First-principles data

[PBEsol] Ag2 Ga2 S1 Se3 (space group P1): volume = 23.3 Å³/atom
[PBEsol] Ni1 Pt3 (space group Pm-3m), with the lattice vectors of NiCd3: mean distance to the nearest neighbour = 2.896 Å, mean distance from the Pt site to its 12 nearest neighbours = 2.896 Å
[rev-vdW-DF2] Ga5 In3 S3 Se5 (space group P3m1): calculated band gap = 0.58 eV
[PBEsol] sanmartinite (zinc tungstate), at a pressure of 10 GPa: mean electron effective mass = 1.39 m_e
[HSE06] Hg1 In4 Te3 (space group Cmmm): density of states within about 0.4 eV of the Fermi level = 0.320 states/eV per atom
[PBEsol+D3(BJ)] C5H4N2Se2 (space group P21/m), at a pressure of 0.5 GPa: calculated band gap = 0.00 eV
[PBEsol] Au1 S3 Sn1 Y1 (space group Cmcm), ε_biax = +0.75% in the (001) plane: mean electron effective mass = 0.36 m_e
[r²SCAN] Nd1 Ni4 Sn1 (space group Cmmm) (remark: doubtful: it includes the strain energy of another functional's geometry): formation energy = -0.33 eV/atom
[r²SCAN] palladium trifluoride (space group R-3c) (remark: doubtful): lattice constant c = 14.22 Å; vs experimental value: a = 5.009, c = 14.118 Å (PdF3 type)
[HSE06] Al8 Ir3 Pt2 Rh3 (space group C2/m): density of states within about 0.4 eV of the Fermi level = 0.204 states/eV per atom
[r²SCAN] CsCl-type ZnY: elastic constant C44 = 50.10 GPa, Poisson's ratio (Hill average) = 0.253, longitudinal speed of sound in a polycrystal = 4.554 km/s, transverse speed of sound in a polycrystal = 2.619 km/s, elastic Debye temperature = 306.1 K; vs experimental value: C44 47.3 GPa (single crystal, single-crystal measurement), Debye temperature 307 K (from the elastic constants, on a single crystal)
[HSE06] Br6 Ca2 K1 Tl1 (space group R3), with the lattice vectors of KTlPb2Br6: mean distance to the nearest neighbour = 3.057 Å, mean distance from the Ca site to its 6 nearest neighbours = 2.981 Å
[r²SCAN] Ca2 Sr1 Te3 (space group P-3m1): volume = 34.3 Å³/atom
[r²SCAN] Fe14AlSn (space group Cmmm), -2% biaxial strain in the (010) plane: net magnetic moment = 2.28 μB/atom
[r²SCAN] Zn5SeTe4 (space group Cm), +3% uniaxial strain along [001], other dimensions held: mean electron effective mass = 0.11 m_e
[HSEsol] CaSn2S3 (space group I4/mmm): calculated band gap = 0.52 eV
[MACE-MPA-0 (machine-learned potential)] Al2 B2 Fe3 (space group Cmmm): bulk modulus = 176 GPa
[PBEsol] TiPdGe (space group Pnma), -1% biaxial strain in the (100) plane: volume = 15.0 Å³/atom; vs experimental value: unstrained TiPdGe (P-62m): volume 15.52 Å³/atom (293 K, diffraction)
[r²SCAN] Li14 N6 O3 P2 (space group P-3), ε_biax = -2.4% in the (0001) plane (remark: doubtful): hole mass (harmonic mean over directions) = 2.212 m_e
[LDA (VWN)] β-manganese dioxide: net magnetic moment = 0.00 μB/atom
[PET-OMat-S (machine-learned potential)] Ge6 Hf4 Pd7 (space group Im-3m), at a pressure of 2.5 GPa: volume = 16.6 Å³/atom
[MEAM (force field)] Ni1 Ti7 (space group I4/mmm) (remark: doubtful: it relaxed to a cell whose proportions differ from the given one's by over 8%; without LO-TO splitting): highest zone-center phonon frequency = 942 cm-1
[r2SCAN+D3(BJ)] C2H4O2SSe (space group Pc): formation energy = -0.35 eV/atom
[r²SCAN] MnSbS2Br (space group C2/m), -2% biaxial strain in the (001) plane: volume = 23.0 Å³/atom; vs experimental value: unstrained MnSbS2Br (C2/m): volume 23.38 Å³/atom (diffraction)